DFT-LDA run on Pd2Cu3 (space group P4/mmm, tetragonal), applied [110]–[001] shear of +1.12% finished: calculated band gap = 0.00 eV
HSE06@PBE run on CdSnO2 (space group P4mm, tetragonal) finished: calculated band gap = 1.13 eV
HSE03 run on ZrSiC2 (space group P63mc, hexagonal) finished: calculated band gap = 1.15 eV
SCAN run on lanthanum orthoferrite (space group R-3c, rhombohedral), at a pressure of 8 GPa finished: calculated band gap = 0.00 eV
DFT (PBEsol) run on TiRuNi2Si8 (space group P2/m), at 4 GPa finished: calculated band gap = 0.00 eV
PBEsol0 run on cubic STO (space group Pm-3m, cubic), at a pressure of 3 GPa finished: calculated band gap = 4.00 eV; vs experimental value: SrTiO3 (cubic perovskite, Pm-3m) at ambient pressure: band gap 3.25 eV
HSE06@PBE run on AlGaO3 (space group R3c, rhombohedral) finished: calculated band gap = 6.07 eV; vs experimental value: AlGaO3 (alloy, R-3c): band gap 6.45 eV (film, XPS energy-loss onset)
BLYP run on Cd3HgZn2Te6 (space group P3m1, trigonal), at a pressure of 3 GPa finished: calculated band gap = 0.53 eV
DFT-LDA run on MnSO4 (space group Cmcm) finished: calculated band gap = 1.32 eV
r2SCAN meta-GGA run on Hf2ZrCN2 (space group C2), Imm2 order finished: calculated band gap = 0.00 eV
GW (G₀W₀@PBEsol) run on K2SbNbO6 (space group Fm-3m, cubic) finished: calculated band gap = 3.57 eV
HSE06@PBE run on In8Te3Se3S2 (space group P3m1, trigonal), applied [11-20]–[0001] shear of +3.6% (remark: doubtful: the k-points may have missed a band edge, or a crossing of bands) finished: calculated band gap = 0.48 eV